Calculated properties

Task: estimate the r²SCAN result for ErFe3Co2 (space group P6/mmm).
Answer: compression modulus 142 GPa

Task: estimate the r2SCAN+U result for CrVO4-type vanadium(III) phosphate.
Answer: compression modulus 119 GPa

Task: estimate the r²SCAN result for CuAsTe (space group Pnma).
Answer: compression modulus 60 GPa

Task: estimate the r2SCAN+rVV10 result for TlLiTe2 (space group I-42d, #122).
Answer: compression modulus 26 GPa

Q: What does r²SCAN give for Bi12Ru4Ca (space group Im-3, #204)?
A: The compression modulus is 79 GPa.

Task: estimate the r2SCAN+rVV10 result for Co3O2F4 (space group P21/c).
Answer: compression modulus 148 GPa

Q: What does r²SCAN give for Bi5MnZr8Hf2 (space group I422, #97)?
A: The compression modulus is 106 GPa.

Task: estimate the r2SCAN+rVV10 result for zircon scandium vanadate.
Answer: compression modulus 169 GPa
In experiments on it, the bulk modulus is 178 GPa (zircon, 300 K, high-pressure powder XRD).